Compound	Symmetry	Case	Functional	Remark	Result	experimental value
RbTlO2	R-3m	-	HSE06@PBE	-	theoretical energy band gap 2.05 eV	-
tungsten(IV) telluride	-	2D sheet, uniaxial strain of +1.6% in the sheet plane, transverse to the shortest primitive vector	HSE06@PBE	-	IP 4.79 eV	-
Hf2Au	I4/mmm	+0.75% biaxial strain in the (001) plane	PET-MAD-S 1.6 (machine-learned potential)	without LO-TO splitting	highest Γ-point phonon frequency 158 1/cm	-
titanium(IV) oxide	P42/mnm	in the unit cell of GeO2	HSE06	-	theoretical energy band gap 3.51 eV	unstrained TiO2 (rutile, P42/mnm): band gap 3.0 eV
WReO6	P4/mmm	-	PET-OMat-S (machine-learned potential)	-	min. optical phonon freq. at Γ (imag. as negative) 56.49 1/cm	-
Cr2SbTe2	P63/mmc	-	rev-vdW-DF2	-	average DOS within approximately ±0.2 eV of the Fermi level 0.366 states/eV per atom; spin polarization near EF 54.82 %; maximum spin magnetic moment on a single atom 2.809 Bohr magnetons	-
CsBiO3	Pm-3m	-	PET-OMAD-S (machine-learned potential)	without LO-TO splitting	highest Γ-point phonon frequency 418 1/cm	-
CsRbW4O12	F-43m	-	PBEsol	-	atomic volume 15.3 Å^3/atom	-
β-NaFeO2-type magnesium silicon nitride	-	under biaxial strain of +2% in the (010) plane	HSE06@PBE	-	theoretical energy band gap 5.28 eV	unstrained MgSiN2 (wurtzite-type superstructure, orthorhombic, Pna21): band gap 5.6 eV (powder, X-ray absorption and emission spectroscopy)
Mo3CrN4	C2/m	at a pressure of 10 GPa	PBEsol	-	magnetic moment 0.00 μB/atom	-
sulvanite-type copper tantalum selenide	P-43m	under uniaxial strain of +2.4% in the [111] direction	r2SCAN	without LO-TO splitting	highest Γ-point phonon frequency 279 1/cm	-
NdNaOS	P4/nmm	-	PBEsol	-	formation energy per atom -2.22 eV per atom	-
Cs3CoBr5	I4/mcm	under biaxial strain of +1% in the (001) plane	SevenNet-0 (machine-learned potential)	-	atomic volume 42.0 Å^3/atom	unstrained Cs3CoBr5 (I4/mcm): volume 37.39 Å³/atom (diffraction)
wurtzite SiGe	-	under biaxial strain of +1% in the (0001) plane	PBEsol	doubtful: the gap is so narrow that the bands may be inverted	directionally averaged hole effective mass (harmonic mean) 0.161 mₑ	-
In3GaP3As	Ima2	-	HSE06@PBE	-	theoretical energy band gap 0.92 eV	-
Mg2ZnO3	P-3m1	-0.8% uniaxial strain along [1-100]	rigid-ion Morse (force field)	-	E_strained − E_unstrained 0.505 meV atom⁻¹; uniaxial stress (tension positive) -2.160 GPa	-
indium(II) telluride	-	2D sheet	PBE	-	nearest-neighbor distance averaged over all atoms 2.854 Å; vertical distance between the top and bottom atoms 5.595 Å; lattice parameter a 4.382 Å; mean bond length between the Te site and its 3 nearest neighbours 2.885 Å	-
bismuth(III) bromide	P6322	under biaxial strain of -4.5% in the (0001) plane	r2SCAN+D3(BJ)	-	atomic volume 32.2 Å^3/atom	unstrained BiBr3 (C2/m): volume 36.37 Å³/atom (diffraction)
BiP3Se2Te4	Imm2	at 2 GPa	PW91	-	average DOS within approximately ±0.2 eV of the Fermi level 0.541 states/eV per atom	-
K3CoZn2F9	C2/m	-	PBE+U	-	magnetic moment 0.20 μB/atom	-
hafnium(IV) silicate	Cmmm	at a pressure of 3 GPa	PBE	-	theoretical lowest direct band-gap energy E_dir 1.796 eV	-
anatase-type tin(IV) oxide	I41/amd	-	PBE	-	theoretical energy band gap 1.82 eV	SnO2 (P42/mnm): band gap 3.5 eV (n-type electrode)
RuNi2Sn	Fm-3m	-	MACE-MPA-0 (machine-learned potential)	without LO-TO splitting	highest Γ-point phonon frequency 182 1/cm	-
ZrTiN2	P-6m2	-0.75% biaxial strain in the (0001) plane	SCAN	-	average DOS within approximately ±0.2 eV of the Fermi level 0.285 states/eV per atom; E_strained − E_unstrained 1.516 meV atom⁻¹; average in-plane stress (σxx + σyy)/2 (tensile > 0) -4.672 GPa	-
GeSi7	R3	-	PBE	-	average DOS within approximately ±0.2 eV of the Fermi level 0.096 states/eV per atom	-
Li2H2OS	Pm	-	PBE	doubtful	directionally averaged hole effective mass (harmonic mean) 0.807 mₑ	-
TiCrI6	R3	-	LDA+U	-	maximum spin magnetic moment on a single atom 3.529 Bohr magnetons	-
VSe	P63/mmc	-	PW91	doubtful: it includes the strain energy of another functional's geometry	formation energy per atom -0.47 eV per atom	-
K6TaNbO16	C2	under biaxial strain of -1% in the (001) plane	HSE06@PBE	-	theoretical energy band gap 5.21 eV	-
Sr2HfSnO6	Fm-3m	-	r2SCAN	-	formation energy per atom -3.14 eV per atom	-
B2 TiRu	Pm-3m	-	PBE	-	B0 217 GPa	-
Y3InGaN5	R3m	-	LDA	-	CBM effective mass 0.42 mₑ	-